{"formula": "HfZrTaS6", "sg": "Cm", "xc": "PBE+D3(BJ)", "mean spacing of the layers [Å]": 5.746}
{"formula": "WPt (001)", "sg": "Pmma", "case": "film thickness 5.0 Å", "xc": "rev-vdW-DF2", "density of states within about 0.2 eV of the Fermi level [states/eV per atom]": 0.781}
{"formula": "AuCoAs2", "sg": "P-3m1", "xc": "DFT (PBE)", "lowest optical phonon at the zone centre (negative if imaginary) [cm⁻¹]": 46.75}
{"formula": "AuLi3", "sg": "Fm-3m", "case": "Ag(Au) center, sublattice concentration 1/8", "xc": "PW91", "density of states within about 0.4 eV of the Fermi level [states/eV per atom]": 0.339}
{"formula": "ZnSiO3", "sg": "Cm", "xc": "HSE06@PBE", "calculated widest gap near the Fermi level [eV]": 2.569, "calculated gap between filled and empty levels [eV]": 2.569}
{"formula": "Sc2GaAlS6", "sg": "R3", "xc": "DFT (PBE)", "formation energy [eV per atom]": -1.29}
{"formula": "ordered Sb2Se0.75S2.25", "sg": "Pm", "xc": "SevenNet-0+D3(BJ) (machine-learned potential)", "volume [Å³ per atom]": 23.7}
{"formula": "Rh2CdPb2Ge", "sg": "Fmm2", "xc": "DFT (PBE)", "density of states within about 0.4 eV of the Fermi level [states/eV per atom]": 0.539}
{"formula": "Cu4SnN4", "sg": "P-43m", "xc": "DFT (PBEsol)", "formation energy [eV per atom]": 0.66}
{"formula": "Mg2Ge2C2SeS", "sg": "Fmm2", "xc": "r2SCAN meta-GGA", "density [g/cm³]": 3.930, "mean distance to the nearest neighbour [Å]": 2.124, "lattice constant a [Å]": 6.742, "lattice constant b [Å]": 7.374, "lattice constant c [Å]": 11.18, "mean distance from S to its 4 nearest neighbours [Å]": 2.452}
{"formula": "Hf4PtCd (100)", "sg": "C2/m", "case": "film thickness 5.8 Å", "xc": "r2SCAN meta-GGA", "density of states within about 0.2 eV of the Fermi level [states/eV per atom]": 1.966}
{"formula": "ordered Cd0.5Zn0.5Te", "sg": "R3m", "xc": "DFT (PBE)", "lattice constant a [Å]": 4.520, "lattice constant c [Å]": 22.29, "density [g/cm³]": 5.470, "mean distance to the nearest neighbour [Å]": 2.728, "shortest distance between two atoms [Å]": 2.676}
{"formula": "W2MoSi6 (001)", "sg": "C222", "case": "film thickness 19.8 Å", "xc": "DFT (PBE)", "remark": "doubtful: it includes the strain energy of another functional's geometry", "surface energy [J/m²]": 1.98}
{"formula": "LiNbO3-type MgSiO3", "xc": "DFT (PBE)", "formation energy [eV per atom]": -2.54, "measured": "MgSiO3 (I): formation enthalpy -1548.9 kJ/mol, or -3.2107 eV/atom (298.15 K, HF solution calorimetry)"}
{"formula": "VF4", "sg": "P21/c", "case": "sheet, number of layers: 2", "xc": "r2SCAN+D3(BJ)", "magnetic moment [μB per atom]": 0.20}
{"formula": "1H-CaAlSi", "sg": "P-6m2", "xc": "DFT (PBE)", "lattice constant a [Å]": 4.213, "lattice constant c [Å]": 4.377, "density [g/cm³]": 2.348, "mean distance to the nearest neighbour [Å]": 2.713, "shortest distance between two atoms [Å]": 2.433, "measured": "a = 4.196, c = 4.414 Å (hexagonal 1H, flat AlSi planes, single crystal, synchrotron x-ray and neutron diffraction)"}
{"formula": "ZnSiN2", "sg": "P3m1", "xc": "HSE06@PBE", "calculated smallest direct gap [eV]": 2.232}
{"formula": "WN", "sg": "P63/mmc", "case": "Mn substituting for W (site 1 of 2), 1 in 16", "xc": "DFT (PBEsol)", "remark": "doubtful", "substitution energy [eV]": -0.24}
{"formula": "Ga4Se3S", "sg": "P3m1", "case": "neutral S vacancy, 32-atom cell", "xc": "PBE+D3(BJ)", "mean outward shift of the defect site's first shell of neighbours [Å]": -0.161, "largest shift of a host atom [Å]": 0.161}
{"formula": "tetragonal LaOCl (100)", "case": "film thickness 10.3 Å", "xc": "r2SCAN meta-GGA", "surface energy [J/m²]": 0.78}
{"formula": "alpha-BeBr2", "case": "neutral Br(i) center, 30-site supercell, μ_Be at the Be-rich limit", "xc": "MACE-MPA-0+D3(BJ) (machine-learned potential)", "formation energy [eV]": 2.88}
{"formula": "ordered Ge0.4Si0.6", "sg": "R3m", "case": "neutral V(Si) center (site 6 of 6), 40-site supercell, μ_Ge at the Ge-rich limit", "xc": "r2SCAN meta-GGA", "remark": "doubtful: it includes the strain energy of another functional's geometry", "formation energy [eV]": 2.88}
{"formula": "AlN (10-10)", "case": "film thickness 13.5 Å", "xc": "DFT (PBEsol)", "surface energy [J/m²]": 2.31}
{"formula": "InSb", "xc": "DFT (PBE)", "volume [Å³ per atom]": 36.5, "measured": "volume 33.85 Å³/atom (diffraction)"}
{"formula": "TiO2-II", "sg": "Pbcn", "case": "(100) surface, 4.5 Å film", "xc": "DFT (PBEsol)", "electron affinity [eV]": 4.78, "measured": "TiO2 (rutile, P42/mnm): electron affinity 3.9 eV (approximate)"}
{"formula": "Sn2SiGeC4", "sg": "P-4m2", "xc": "DFT (PBEsol)", "lattice constant a [Å]": 3.347, "lattice constant c [Å]": 9.541}
{"formula": "In2PAs", "sg": "R-3m", "case": "(11-20) surface, 3.9 Å film", "xc": "r2SCAN meta-GGA", "surface energy [J/m²]": 0.48}
{"formula": "WC-type NbN (11-20)", "sg": "P-6m2", "case": "film thickness 8.9 Å", "xc": "DFT (PBEsol)", "density of states within about 0.2 eV of the Fermi level [states/eV per atom]": 0.556}
{"formula": "InAu2Bi", "sg": "P-6m2", "case": "(11-20) surface, 6.6 Å film", "xc": "DFT (PBE)", "remark": "doubtful: it includes the strain energy of another functional's geometry", "surface energy [J/m²]": 0.53}
{"formula": "β-WSi2 (0001)", "case": "film thickness 4.4 Å", "xc": "r2SCAN meta-GGA", "work function [eV]": 4.31, "measured": "WSi2 (I4/mmm): work function 4.7 eV (approximate mid-value of reported values)"}
{"formula": "Au2S3", "sg": "Fdd2", "xc": "DFT (PBE)", "lattice constant a [Å]": 11.76, "lattice constant b [Å]": 14.48, "lattice constant c [Å]": 5.123, "density [g/cm³]": 7.464, "mean distance to the nearest neighbour [Å]": 2.384, "shortest distance between two atoms [Å]": 2.378, "measured": "Au2S3 (amorphous): density 8.75 g/cm³"}
{"formula": "Rb2CdI2Cl2", "sg": "I4/mmm", "xc": "DFT (PBEsol)", "electron effective mass [electron masses]": 0.42}